Simulation summary

When the (100) surface plane of tetragonal ordered In0.75Ga0.25Te in I-42m (12.4 Å film) is calculated with DFT (PBE), the conduction band minimum below the vacuum level is 4.63 eV.
When a sheet of delta-GaSe in P63mc (2 layers) is calculated with DFT (LDA), the energy of cleavage is 0.14 J m-2.
When a 2D form of 4H-stannic sulfide (5 layers) is calculated with revPBE+D3(BJ) (remark: doubtful), the ionization energy is 6.44 eV. As measured, SnS2 (P-3m1) has an ionisation energy of 6.44 eV (single crystal, 300 K, slight surface contamination, possible band bending, XPS).
When a (110) film of HgS (about 10 Å thick) is calculated with DFT (LDA), the ionization energy is 5.72 eV.
When hexagonal MgMn6Sn3Ge3 in P-6m2 is calculated with DFT (LDA), the magnetization M is 1.01 Bohr magnetons per atom.
We ran DFT (LDA) on rhombohedral ScGaO3 in R32 and found that its m_e* is 0.45 mₑ.
When cubic ordered Si0.375Ge0.625 in P-43m is calculated with GFN1-xTB (tight binding), the maximum phonon frequency at Γ (simulation cell) is 325.7 1/cm and the ΔE_mix vs. Fd-3m Si and Fd-3m Ge is -46.22 meV/atom.
When ZnCd2Hg3S3Te3 in Cm is calculated with Stillinger-Weber (force field), the cell volume per atom is 28.3 Å^3/atom.
When the (11-20) surface plane of rhombohedral CoPd in R-3m (5.4 Å film) is calculated with PET-OMat-S (machine-learned potential), the surface energy γ is 1.70 J m-2.
When the (010) surface plane of M'-lutetium orthotantalate (10.8 Å film) is calculated with DFT (PBEsol), the conduction band minimum below the vacuum level is 3.65 eV.
We ran DFT (PBE) on monoclinic Al3PAs2 in Cm (remark: doubtful) and found that its m_h* (harmonic average over directions) is 0.300 mₑ.
We ran r²SCAN+D3(BJ) on InGa4Al3As8 in Pm (remark: doubtful: it includes the strain energy of another functional's geometry) and found that its ΔE_f is -0.48 eV/atom.
When the V_Al⁰ defect in trigonal ScIn2Al3N6 in P31m (36-atom cell) is calculated with DFT (PBEsol), the net magnetic moment of the simulation cell (spin only) is 3 μB.
When the (10-10) surface plane of rhombohedral cobalt monoaluminide in R-3m (4.6 Å film) is calculated with DFT (PBEsol), the workfunction is 4.37 eV.
We ran DFT (r2SCAN) on monoclinic W2P3N in Cm and found that its shear modulus (VRH average) is 98.89 GPa, its Young's modulus (Voigt–Reuss–Hill average) is 253.9 GPa, its maximum phonon frequency at Γ (simulation cell) is 687.9 1/cm, its mixing energy relative to WN2 and WP2 in the P-6m2 structure is 161.8 meV/atom, its Poisson's ratio from the Hill-averaged bulk and shear moduli is 0.284 and its aggregate compressional wave velocity V_P is 6.026 km s⁻¹.
We ran MS2 on the (100) surface plane of orthorhombic HfSnO4 in Cmmm (13.5 Å film) and found that its calculated E_g^dir is 1.861 eV.
When the (010) surface plane of monoclinic TiTaSi4 in P21/m (5.4 Å film) is calculated with DFT (PBE), the density of electronic states g(E) within roughly 0.2 eV on either side of the Fermi level is 0.507 states/eV per atom.
When the (10-10) surface plane of 2H-aluminium nitride (10.7 Å film) is calculated with PET-OMat-S (machine-learned potential), the surface energy γ is 2.16 J m-2.
We ran DFT (PBEsol) on rhombohedral HfZrCN in R3m and found that its a-axis lattice constant is 3.241 Å, its c-axis length is 15.90 Å, its theoretical density is 10.19 g/cm3, its avg. NN distance r_NN is 2.282 Å and its shortest interatomic contact is 2.273 Å.
We ran DFT (PBEsol) on wurtzite GaAs in P63mc and found that its a-axis lattice constant is 4.010 Å, its c-axis length is 6.608 Å, its theoretical density is 5.220 g/cm3, its avg. NN distance r_NN is 2.460 Å and its mean separation ⟨d⟩ between gallium and its 4 closest neighbors is 2.463 Å. Experiment gives it a = 3.989, c = 6.564 Å (powder). Experiment gives GaAs (zincblende, F-43m) a density of 5.316 g/cm³ (300 K).
We ran DFT (PBE) on Ag substituting for Zn in ZnGeN2 in R3m (14.3% Ag) and found that its net magnetic moment of the simulation cell (spin only) is 0.938 μB and its maximum local spin moment is 0.145 μB.
We ran r²SCAN+rVV10 on a 2D form of monoclinic BiNbS2Se2 in Pm (3 layers) (remark: doubtful) and found that its ionization energy is 5.58 eV.
We ran DFT (PBE) on the (001) surface plane of monoclinic NiFe in P2/m (14.4 Å film) and found that its calculated band gap is 0.00 eV.
We ran rev-vdW-DF2 on a 2D form of rhombohedral chromic chloride (2 layers) and found that its conduction band minimum below the vacuum level is 5.04 eV.
When a sheet of FeSe in P4/nmm (2 layers) is calculated with DFT (LDA) (remark: doubtful), the density of electronic states g(E) within roughly 0.2 eV on either side of the Fermi level is 0.740 states/eV per atom.
When the (010) surface plane of monoclinic ScCu2AlO4 in C2/m (4.5 Å film) is calculated with DFT (PBEsol), the avg. NN distance r_NN is 1.836 Å, the slab thickness between the outermost nuclei is 3.170 Å and the shortest interatomic contact is 1.750 Å.
When the Ge_As defect (site 3 of 7) in monoclinic In3GaAl3As7 in Cm (1 in 21) is calculated with DFT (PBEsol) (remark: doubtful), the substitution energy E_sub is 1.24 eV.
We ran DFT (LDA) on the (010) surface of Cd2ZnS2Se in Cm (8.0 Å film) and found that its conduction band minimum below the vacuum level is 4.36 eV.
We ran SCAN on InGaBAlP4 in Pm and found that its m_h* (harmonic average over directions) is 0.275 mₑ.
We ran DFT (PBEsol) on the (11-20) surface plane of rhombohedral InGaS3 in R3c (12.7 Å film) (remark: doubtful) and found that its surface energy γ is 0.34 J m-2.
We ran MACE-MPA-0 (machine-learned potential) on the (11-20) surface plane of trigonal HfTa2O6 in P-3m1 (3.6 Å film) and found that its surface energy γ is 0.81 J m-2.
When a 2D form of hexagonal MoSeTe in P63mc (2 layers) is calculated with optB86b-vdW (remark: doubtful), the ionization energy is 5.62 eV.